According to HSE06 hybrid DFT, LaBiO₂Br₂ (space group P2₁/m, #11) has a calculated least direct gap of 4.64 eV.

At the HSE06 hybrid DFT level, LiBH₄ (space group F-43m, #216) shows a calculated least direct gap of 8.59 eV.

According to r2SCAN meta-GGA, half-Heusler YAuSn has a calculated least direct gap of 1.10 eV.

At the HSE06 hybrid DFT level, NaSc(SO₄)₂ (space group R3, #146) shows a calculated least direct gap of 6.85 eV.

At the r2SCAN meta-GGA level, NaTiO(PO₄) (space group C2/c, #15) shows a calculated least direct gap of 3.41 eV.

At the HSE06 hybrid DFT level, BaIn₂Po₄ (space group I422, #97) shows a calculated least direct gap of 1.42 eV.

According to HSE06 hybrid DFT, Be₄WO₇ (space group F-43m, #216) has a calculated least direct gap of 4.15 eV.

At the HSE06 hybrid DFT level, Ca3AsN (space group Pm-3m) shows a calculated least direct gap of 1.50 eV.

At the HSE06 hybrid DFT level, Li2HCl3 (space group R-3m) shows a calculated least direct gap of 7.15 eV.

According to r2SCAN+rVV10, CsScO₂ (space group I-42d, #122) has a calculated least direct gap of 4.49 eV.

At the HSE06 hybrid DFT level, Na₃Dy₂(BO₃)₃ (space group C2, #5) (remark: 4f levels left out) shows a calculated least direct gap of 5.85 eV.

According to HSE06 hybrid DFT, ordered OsGe₀.₂₅Si₀.₇₅ (space group R3, #146) has a calculated least direct gap of 1.14 eV.

At the HSE06 hybrid DFT level, InCr3Se6 (space group R-3) shows a calculated least direct gap of 1.01 eV.

According to HSE06 hybrid DFT, LiZnSb (space group F-43m) has a calculated least direct gap of 1.52 eV, a density of 5.22 g/cm³ and an energy above competing phases of 7 meV/atom. Measurements on LiZnSb (GaGeLi type, P63mc) find a density of 5.222 g/cm³.

According to HSE06 hybrid DFT, ThZnAsN (space group R-3m, #166) has a calculated least direct gap of 1.45 eV.

According to HSE06 hybrid DFT, LiAuAs₂I₈ (space group P2, #3) has a calculated least direct gap of 2.59 eV.

According to HSE06 hybrid DFT, TlLaSe₂ (space group Fd-3m, #227) has a calculated least direct gap of 2.46 eV and a calculated band gap with spin-orbit coupling of 1.94 eV.

According to r2SCAN meta-GGA, MgTi₂O₃ (space group R-3m, #166) has a calculated least direct gap of 0.64 eV.

At the HSE06 hybrid DFT level, ScSCl (space group Pmmn, #59) shows a calculated least direct gap of 3.11 eV.

According to HSE06 hybrid DFT, RbSrBi (space group P4/nmm, #129) has a calculated least direct gap of 1.29 eV.

At the HSE06 hybrid DFT level, LiBiSe₂ (space group Fdd2, #43) shows a calculated least direct gap of 1.06 eV.

At the HSE06 hybrid DFT level, CaInSbTe (space group P3m1, #156) shows a calculated least direct gap of 1.12 eV.

At the HSE06 hybrid DFT level, half-Heusler LiMgN shows a calculated least direct gap of 3.59 eV. In the lab, LiMgN (alloy, Fm-3m) shows a band gap of 3.2 eV (photoacoustic spectroscopy).

According to HSE06 hybrid DFT, Cs₂B₄O₇ (space group Fdd2, #43) has a calculated least direct gap of 5.82 eV.

According to HSE06 hybrid DFT, Na2Pt(BO3)2 (space group R-3) has a calculated least direct gap of 3.91 eV.

At the HSE06 hybrid DFT level, Rb₂PdP₂ (space group Cmcm, #63) shows a calculated least direct gap of 2.00 eV.

According to r2SCAN+rVV10, Sr₂YH₇ (space group Immm, #71) has a calculated least direct gap of 2.07 eV.

According to r2SCAN+rVV10, elpasolite Cs₂LiYCl₆ has a calculated least direct gap of 5.42 eV. Experiment gives it a band gap of 7.5 eV (estimate from optical spectroscopy).

At the HSE06 hybrid DFT level, HgBr₂ (space group P-3m1, #164) shows a calculated least direct gap of 2.82 eV. When HgBr2 (Cmc21) is measured, the band gap is 3.5 eV (end member of Hg(BrxI1-x)2).

At the HSE06 hybrid DFT level, Rb₂LuInF₆ (space group I4/m, #87) shows a calculated least direct gap of 4.88 eV.

According to HSE06 hybrid DFT, KCuO (space group Cmcm, #63) has a calculated least direct gap of 2.39 eV.

According to HSE06 hybrid DFT, Ba₄P₂O (space group I4mm, #107) has a calculated least direct gap of 1.27 eV.